Calculated properties

Within PBE+U, AgV3F10 (Fdd2) is found to have a net spin moment of 0.43 μB per atom. Within DFT (r2SCAN), Fe2Si (P63/mmc) is found to have a net spin moment of 1.40 μB per atom. TaFeSn2O6 (P4/mmm) was studied in DFT-PBE (remark: not the ground state), where its net spin moment equals 0.40 μB per atom. Ni5Cr2Ag5O12 (C2) was studied in DFT (r2SCAN), where its net spin moment equals 0.28 μB per atom. Within WC, Pt3Co5Fe2 (P3m1) is found to have a net spin moment of 1.42 μB per atom. Y2Mn12As7 (P-3) was studied in DFT-PBE, where its net spin moment equals 1.38 μB per atom. post-perovskite IrCaO3 (ε_biax = +1% in the (001) plane) was studied in DFT (LDA), where its net spin moment equals 0.00 μB per atom. Measurements on unstrained IrCaO3 (Cmcm) find a saturation moment per atom of 0.008 μB (polycrystal, 5 K, SQUID magnetometry). Within DFT-PBE, a 2D slab of SbVSe4 is found to have a net spin moment of 0.17 μB per atom.